First-principles data

crystal & space group & case & method & remark & result & observed \\
\hline
gahnite (zinc aluminate) & - & +2.4% [001] uniaxial strain & PBEsol & without LO-TO splitting & highest-frequency Γ mode without LO–TO splitting 747 cm⁻¹ & unstrained ZnAl2O4 (Fd-3m): highest zone-centre phonon 758 cm⁻¹ (single crystal, Raman) \\
cristobalite-type BPO4 & I-4 & - & r²SCAN & - & cell parameter a 4.355 Å; c 6.662 Å; calculated density 2.781 g/cm^3; mean nearest-neighbour distance 1.474 Å & a = 4.34, c = 6.65 Å (tetragonal, ordered low-cristobalite superstructure, 293 K, powder X-ray diffraction with LaB6 standard), density 2.804 g/cm³ (tetragonal, X-ray density, grown by chemical transport) \\
L12 ScPt3 & Pm-3m & +1.5% uniaxial strain along [001] & PBEsol & without LO-TO splitting & highest-frequency Γ mode without LO–TO splitting 233 cm⁻¹ & - \\
BaSb2O6 & P-31m & - & PBEsol & doubtful & hole eff. mass (directional harmonic avg.) 2.441 m_0 & - \\
Be (beryllium) & P6$_{3}$/mmc, No. 194 & 3 GPa & PBEsol & - & single-crystal elastic constant C33 403.3 GPa; single-crystal elastic constant C44 171.7 GPa; ν$_{H}$ 0.063; longitudinal sound velocity v$_{l}$ (polycrystalline) 13.48 km s⁻¹; polycrystalline shear wave velocity 9.205 km s⁻¹; Θ$_{D}$ (elastic) 1514 K & Be (P63/mmc) at ambient pressure: C33 336.4 GPa (single crystal, 298 K, adiabatic), Poisson's ratio 0.032 (polycrystal, 295 K), longitudinal speed of sound 12900 m/s (typical value), transverse speed of sound 8.88 km/s (isotropic), Debye temperature 1440 K (calorimetric, low-temperature limit); Be (hcp, P63/mmc) at ambient pressure: C44 163 GPa (298 K) \\
alpha-caesium chloride & Pm-3m, No. 221 & 1.5 GPa & HSE06 & - & calculated smallest valence-to-conduction band gap at the same k-point 6.516 eV & CsCl (Pm-3m) at ambient pressure: band gap 8.3 eV \\
spinel cadmium thioindate & - & - & MS2 & - & average electron effective mass 0.14 m_0 & electron mass 0.18 m_e \\
ordered Si$_{0.5}$Ge$_{0.5}$O$_{2}$ & Cmmm, No. 65 & - & PBEsol & - & calculated density 5.286 g/cm^3; mean nearest-neighbour distance 1.809 Å; cell parameter a 6.062 Å; lattice constant b 6.129 Å; c 2.785 Å; mean bond length between the Si site and its 6 nearest neighbours 1.799 Å & - \\
Ag1 In3 & P-6m2, No. 187 & - & optB88-vdW & doubtful & mean magnitude of the group velocity on the Fermi surface 10.24 10⁵ m/s & - \\
rock-salt NaCl & Fm-3m & - & PBEsol & - & calculated density 2.206 g/cm^3; mean nearest-neighbour distance 2.802 Å; cell parameter a 5.604 Å; mean bond length between the Na site and its 6 nearest neighbours 2.802 Å & density 2.17 g/cm³ (rock salt), a = 5.63 Å (X-ray diffraction) \\
CaF2 & Fm-3m & +1% biaxial strain in the (111) plane & PET-OMat-S (machine-learned potential) & - & directionally averaged lattice thermal conductivity κ$_{L}$ at 300 K 5.908 W/m-K; lattice thermal conductivity perpendicular to the c axis at 300 K 5.739 W/m-K; lattice contribution to the c-axis thermal conductivity at 300 K 6.245 W/m-K; isotropic average of the lattice thermal conductivity tensor at 300 K in the absence of isotopic disorder 5.925 W/m-K & unstrained CaF2 (Fm-3m): thermal conductivity 9.7 W/(m K) (Kodak Irtran 3), thermal conductivity 10 W/(m K) (295 K); unstrained CaF2 (cubic, Fm-3m): thermal conductivity 10 W/(m K) \\
CsCl-type cobalt monoaluminide & - & ε$_{biax}$ = -0.5% in the (001) plane & rVV10 & - & V/N 12 A^3/atom & - \\
ordered ZnS$_{0.5}$Te$_{0.5}$ & P3m1, No. 156 & 0.5 GPa & PBEsol & without LO-TO splitting & highest-frequency Γ mode without LO–TO splitting 301 cm⁻¹ & - \\
ordered Ge$_{0.75}$Si$_{0.25}$ & P3m1, No. 156 & ε$_{biax}$ = -4.5% in the (0001) plane & GFN1-xTB (tight binding) & - & strain energy 51.57 meV per atom; avg. in-plane stress (+ = tension) -8.132 GPa & - \\
CaPt5 & P6/mmm & - & LDA & - & density of states within about 0.2 eV of the Fermi energy 0.577 states/eV per atom & - \\
D022 titanium trialuminide & I4/mmm, No. 139 & +1.6% [001] uniaxial strain & PBEsol & - & room-temperature resistivity 10 μΩ·cm & TiAl3 (I4/mmm): resistivity 20 μΩ cm (film, approximate value) \\
C1 Si2 Sn1 & Fmm2, No. 42 & -1% [001] uniaxial strain & PBEsol & - & bulk modulus 102 GPa & - \\
K3AgCl4 & Pm-3m & - & PBE & - & Θ$_{D}$ (elastic) 210.2 K & - \\
As1 Ba2 Cl1 & R-3m, No. 166 & - & PET-OMAD-S (machine-learned potential) & - & Voigt–Reuss–Hill shear modulus 15.66 GPa; Young's modulus (Voigt–Reuss–Hill average) 39.27 GPa; single-crystal elastic constant C11 51.60 GPa; single-crystal elastic constant C12 18.17 GPa; single-crystal elastic constant C13 17.28 GPa; single-crystal elastic constant C33 34.71 GPa & - \\
LiBaF3 & Pm-3m & at 4 GPa & GW (G₀W₀@PBE) & - & calculated smallest valence-to-conduction band gap at the same k-point 9.952 eV & LiBaF3 (Pm-3m) at ambient pressure: optical gap 10.08 eV (single crystal, VUV absorption edge) \\
6H-carborundum & - & ε$_{biax}$ = +1.6% in the (11-20) plane & HSE06@PBE & - & calculated smallest valence-to-conduction band gap at the same k-point 4.084 eV & unstrained SiC (3C, F-43m): smallest direct gap 6.0 eV (298 K) \\
TiCuAl2 & R3m & - & EAM (force field) & - & bulk modulus 83 GPa & - \\
Na (elemental sodium) & Im-3m, No. 229 & - & WC & - & V/N 36 A^3/atom & volume 37.98 Å³/atom (78 K, diffraction) \\
rock-salt hafnium monocarbide & Fm-3m, No. 225 & - & PET-OMAD-S (machine-learned potential) & - & V/N 12 A^3/atom & - \\
ordered Hf$_{0.5}$Ti$_{0.5}$N & P-6m2, No. 187 & fixed HfZrN$_{2}$ cell & LDA & doubtful & mean magnitude of the group velocity on the Fermi surface 3.711 10⁵ m/s & - \\
Ca2 N1 Sb1 Sr1 & P4/mmm, No. 123 & - & PET-OMAD-S (machine-learned potential) & - & bulk modulus 55 GPa & - \\
Nb2 Ta1 Ti1 & P4mm, No. 99 & fixed TiTaMo$_{2}$ cell & LDA (VWN) & - & density of states within about 0.2 eV of the Fermi energy 1.527 states/eV per atom; mean magnitude of the group velocity on the Fermi surface 4.095 10⁵ m/s & - \\
Nb1 Si1 Ta1 & P3m1, No. 156 & - & PBEsol & - & single-crystal elastic constant C13 153.4 GPa; single-crystal elastic constant C33 269.9 GPa; single-crystal elastic constant C44 82.97 GPa; orientationally averaged unscreened plasma frequency 5.000 eV; intraband plasma frequency ω$_{p}$ (E ∥ ab) 5.296 eV; c-axis Drude plasma frequency 4.347 eV & - \\
defect chalcopyrite HgGa2Te4 & I-4 & - & PBEsol & - & single-crystal elastic constant C13 25.49 GPa; single-crystal elastic constant C33 47.69 GPa; single-crystal elastic constant C44 25.39 GPa; ν$_{H}$ 0.260; longitudinal sound velocity v$_{l}$ (polycrystalline) 2.908 km s⁻¹; polycrystalline shear wave velocity 1.657 km s⁻¹ & - \\
ZnGeN$_{2}$ (zinc germanium dinitride) & R-3m, No. 166 & - & PBEsol & - & cell parameter a 2.954 Å; c 15.05 Å; calculated density 7.268 g/cm^3; mean nearest-neighbour distance 2.076 Å; shortest Ge nearest-neighbour distance 2.032 Å; distance from germanium to the furthest atom in its first coordination sphere 2.032 Å & - \\
rock-salt zirconium monocarbide & - & (001)-plane biaxial strain: +2.25%, cell clamped out of plane & BLYP & - & density of states within about 0.2 eV of the Fermi energy 0.154 states/eV per atom; mean magnitude of the group velocity on the Fermi surface 5.477 10⁵ m/s; orientationally averaged unscreened plasma frequency 2.977 eV; intraband plasma frequency ω$_{p}$ (E ∥ ab) 2.997 eV; c-axis Drude plasma frequency 2.937 eV; ρ$_{0λ}$ averaged over transport directions 34.51 10⁻¹⁶ Ω m² & - \\
cubic cadmium(II) fluoride & - & fixed CaF$_{2}$ cell & PBEsol+D3 & - & calculated smallest valence-to-conduction band gap at the same k-point 3.420 eV & unstrained CdF2 (Fm-3m): smallest direct gap 8.4 eV \\